According to PET-OMAD-S (machine-learned potential), a neutral missing Ge atom in hexagonal Ir6YGe3Si (space group P-6m2, No. 187) (33-atom cell, from the pure elements) has a defect formation energy of 3.0 eV.

According to PBEsol, a (1 0 0) slab of orthorhombic AlGa2N2P (space group Imm2, No. 44) (5.1 Å film) has an ionization energy of 5.4 eV.

According to LDA, orthorhombic Zn3Hg3Se2Te4 (space group Pmm2, No. 25) has a computed band gap of 0.0 eV.

Measurements on bulk PbSe0.5Te0.5 (alloy, Fm-3m) find a band gap of 0.3 eV (300 K, optical gap). At the GW (G0W0@r²SCAN) level, a (1 0 0) slab of orthorhombic Pb2SeTe (space group Pmn2_1, No. 31) (6.8 Å film) shows a computed smallest direct gap of 1.764 eV.

According to v2-sregTM, MoAl5 (space group R32) has a density of states within about 0.4 eV of the Fermi level of 0.262 states/eV per atom.

According to HISS, a (0 1 0) slab of orthorhombic CoMgAs (space group Pnma, No. 62) (3.9 Å film) has an ionization energy of 4.0 eV.

According to PBEsol+D3(BJ), a Cd-for-Zn substitution (next to 2 Br and 2 Cl) in orthorhombic Zn2Cl3Br (space group Pmm2, No. 25) (1 in 8) (remark: doubtful: it includes the strain energy of another functional's geometry) has a substitution energy of 0.3 eV.

At the PBEsol level, a neutral Mn vacancy in KMnCl3 (space group P-1) (30-atom cell) shows a net spin moment of the cell of 3 μB and a largest spin moment on one atom of 4.167 μB.

At the DD-r²SCANH level, a neutral missing In atom (site 1 of 2) in monoclinic Al4In3ScN8 (space group C2, No. 5) (32-atom cell) (remark: doubtful: the cell, or its vacuum, may be too small for this result) shows a computed widest gap near the Fermi level of 2.397 eV, a computed gap between filled and empty levels of 2.397 eV, a net spin moment of the cell of 1 μB and a largest spin moment on one atom of 0.687 μB.

According to PBEsol, a (1 0 0) slab of monoclinic Ir2Fe (space group C2/m, No. 12) (14.0 Å film) (remark: not the ground state) has a density of states within about 0.2 eV of the Fermi level of 1.203 states/eV per atom, a spin polarisation near the Fermi level of 3.51 % and a largest spin moment on one atom of 2.244 μB.

According to LDA+SOC, a (0001) film of CaY3 (about 11 Å thick ({0001} on the underlying hexagonal axes)) has a work function of 3.3 eV.

According to HSEsol, Fe substituting for Ir (next to 6 Ir, 2 Ru and 5 Si) in RuIr3Si2 (space group Pmc21) (1 in 12) has a density of states within about 0.4 eV of the Fermi level of 0.319 states/eV per atom, a spin polarisation near the Fermi level of 2.09 %, a net spin moment of the cell of 3.261 μB and a largest spin moment on one atom of 3.350 μB.

At the PBEsol level, Ti5VIr6 (space group Immm) shows a density of states within about 0.4 eV of the Fermi level of 0.668 states/eV per atom.

According to optB88-vdW, a (1 1 0) slab of tetragonal CuLa3 (space group P4/mmm, No. 123) (10.3 Å film) (remark: doubtful: it includes the strain energy of another functional's geometry) has a surface energy of 0.9 J/m2.

According to HSE12s, a (1 0 0) slab of monoclinic NbTiSi4 (space group C2/m, No. 12) (20.4 Å film) has a computed band gap of 0.0 eV.

At the r²SCAN+D3(BJ)-ATM level, a neutral Ti vacancy (next to 10 Pd and 2 Ti) in Ti3Pd5 (space group Ibam) (32-atom cell, Pd-rich) shows a defect formation energy of 0.9 eV.